| crystal | symmetry | case | experimental value | theory | remark | result |
|---|---|---|---|---|---|---|
| Na₂CdF₆ | #225 | - | - | PBEsol | without LO-TO splitting | highest zone-center phonon 500 cm-1 |
| ScAlN2 | Pmc21 | +1.5% uniaxial strain along [010] | - | GLLB-SC | - | calculated smallest direct gap 3.667 eV |
| Au₃Cu₅ | #65 | +2.4% biaxial strain parallel to (001) | - | PBEsol | - | volume 14 Å³/atom |
| BeZn₃Te₄ | #215 | +0.75% biaxial strain parallel to (111) | - | r2SCAN | - | energy relative to the unstrained cell 1.073 meV/atom; mean in-plane stress, positive in tension 0.834 GPa |
| Ni₄GaAl₃ | #123 | - | - | PET-OMat-S (machine-learned potential) | - | formation energy -0.6 eV/atom |
| Ta2NbRu | Fm-3m | - | - | PBEsol+DMFT | - | largest lasting moment of a d shell in the paramagnet 0.110 μB; largest instantaneous moment of a d shell 1.708 μB; mass enhancement of the quasiparticles 1.087 |
| Cs₂HfBr₅I | #107 | uniaxially strained by -2% along [110] | - | r2SCANh | - | calculated smallest direct gap 3.777 eV |
| Ti₃Sn | #221 | +1.6% biaxial strain parallel to (001) | - | PBEsol | - | density of states within about 0.2 eV of the Fermi level 1.432 states/eV per atom; mean Fermi velocity 2.006 10⁵ m/s; energy relative to the unstrained cell 0.797 meV/atom; mean in-plane stress, positive in tension 0.338 GPa |
| BaO₂ | #63 | - | BaO2 (tetragonal, I4/mmm): density = 5.43 g/cm³ | PBEsol | - | lattice constant c 5.164 Å; density 4.706 g/cm³; mean distance to the nearest neighbour 1.853 Å; shortest distance from O to its first shell of neighbours 1.475 Å; longest distance from O to its first shell of neighbours 1.475 Å |
| K₂NaLiSSe | #25 | - | - | vdW-DF-C09 | without LO-TO splitting | highest zone-center phonon 321 cm-1 |
| Ta₃Ag₂Au | #12 | - | - | PBEsol | - | mean distance from Au to its 12 nearest neighbours 2.882 Å; mean distance from Ag to its 12 nearest neighbours 2.882 Å |
| YRuCoB₂ | #119 | - | - | PBEsol | - | volume 13 Å³/atom |
| Mg₇Ga | #225 | - | - | HSE06 | doubtful: it includes the strain energy of another functional's geometry | formation energy 0.0 eV/atom |
| CrHfWN₃ | #156 | - | - | TM | - | density of states within about 0.2 eV of the Fermi level 0.466 states/eV per atom |
| ZrNi4Au | F-43m | - | - | r2SCAN | - | volume 13 Å³/atom |
| SrCu₂O₂ | #141 | uniaxially strained by +2% along [001], zero transverse strain | unstrained SrCu2O2 (tetragonal, I41/amd): optical gap = 3.3 eV (direct, approximate) | HSE03 | - | calculated smallest direct gap 3.012 eV |
| LaCoGe | #129 | - | - | r2SCAN+rVV10 | - | density of states within about 0.4 eV of the Fermi level 0.658 states/eV per atom; spin polarisation near the Fermi level -15.10 %; largest spin moment on one atom 1.415 μB |
| RbCa₂Cl₅ | #71 | under an applied pressure of 6 GPa | - | r2SCAN | - | lattice constant a 3.955 Å; lattice constant b 6.781 Å; lattice constant c 13.94 Å; density 3.046 g/cm³; mean distance to the nearest neighbour 2.749 Å; shortest distance from Rb to its first shell of neighbours 3.302 Å |
| FrRbCuAgTe2 | C2/m | - | - | optB88-vdW | - | calculated band gap 0.3 eV |
| Y₃PTe₂ | #164 | - | - | PET-OMat-S (machine-learned potential) | - | elastic constant C44 50.74 GPa; Poisson's ratio (Hill average) 0.276; longitudinal speed of sound in a polycrystal 4.402 km/s; transverse speed of sound in a polycrystal 2.448 km/s; elastic Debye temperature 270.5 K |
| SbAl3P4 | P3m1 | - | - | GFN1-xTB (tight binding) | without LO-TO splitting | highest zone-center phonon 417 cm-1 |
| LaNi₂Ga₂ | #139 | - | - | WC | doubtful: it includes the strain energy of another functional's geometry | formation energy -0.5 eV/atom |
| PdCd2 | P-3m1 | - | - | vdW-DF3-opt2 | - | formation energy -0.2 eV/atom |
| TlSiS₃ | #162 | - | - | r2SCAN+D4 | - | volume 23 Å³/atom |
| In₅As₄Sb | #119 | - | - | PBEsol | - | formation energy -0.2 eV/atom |
| Ti₄C₂SbTe | #187 | - | - | PET-OMat-S (machine-learned potential) | - | elastic constant C44 93.52 GPa; Poisson's ratio (Hill average) 0.244; longitudinal speed of sound in a polycrystal 6.204 km/s; transverse speed of sound in a polycrystal 3.609 km/s; elastic Debye temperature 481.9 K |
| Cr | #223 | - | Cr (Im-3m): volume = 11.99 Å³/atom (diffraction) | vdW-DF3-opt2 | - | volume 11 Å³/atom |
| BeZnSe2 | P3m1 | - | - | RS-DDH | - | calculated band gap 3.4 eV |
| CuScBiCrO₆ | #8 | - | - | PET-OMat-S (machine-learned potential) | doubtful: the cell and its end members may not have kept one structure | energy of mixing from CuBi2CrO6 and CuSc2CrO6 in the C2/m structure 20.73 meV/atom |
| Ag₆As₂O₆SeS | #146 | - | - | HISS+SOC | - | volume 18 Å³/atom |
| Tl₃In₂Cl₂Br₃ | #8 | -1.2% biaxial strain parallel to (001) | - | r2SCAN | - | energy relative to the unstrained cell 0.628 meV/atom; mean in-plane stress, positive in tension -0.235 GPa |
| MoN | #160 | - | MoN (P63mc): volume = 10.01 Å³/atom (diffraction) | r2SCAN | - | volume 10 Å³/atom |